Computed values

Q: What does DFT-r2SCAN give for a film with its surfaces parallel to the (101) planes of WSi2 (thickness ≈ 9 Å)?
A: The calculated band gap is 0.00 eV.

Task: estimate the HSE06@PBE result for CdMgSe2(11-20) (R3m) (6.5 Å thick film).
Answer: calculated band gap 2.84 eV

Q: What does DFT-PBE give for Sn substituting for Zr in Zr3N2 (R-3c) (16.7% Sn)?
A: The lattice parameter c is 15.85 Å, the average nearest-neighbor distance at the 4-coordinate dopant site is 2.703 Å and the ΔV_atom/V_atom is 4.733 %.

In the lab, bulk Sn (Fd-3m) shows a band gap of 0 eV (at an unstated temperature).
Task: estimate the DFT-PBEsol result for alpha-Sn(001) (film thickness: 16.3 Å, termination: H) (remark: doubtful: the gap is so narrow that the bands may be crossed or inverted).
Answer: calculated band gap 0.08 eV

Task: estimate the DFT-r2SCAN result for Cd incorporated on the Al sublattice (Cd_Al) (site 2 of 5) in Al5GaN5P (P3m1) (1/15 substitution).
Answer: density of states within about 0.4 eV of the Fermi energy 0.027 states/eV per atom

Q: What does PBE+D3(BJ) give for In incorporated on the Mo sublattice (In_Mo) (site 1 of 3) in ReMo3Se8 (Pmm2) (1/6 substitution)?
A: The density of states within about 0.4 eV of the Fermi energy is 0.548 states/eV per atom.

Task: estimate the DFT-PBEsol result for Al2In2ScYN6 (Pm).
Answer: atomic volume 11.2 Å^3/atom

Task: estimate the PET-MAD-S 1.6 (machine-learned potential) result for ZnBeO2(110) (I-42d) (4.5 Å thick film).
Answer: γ_surf 1.32 J m-2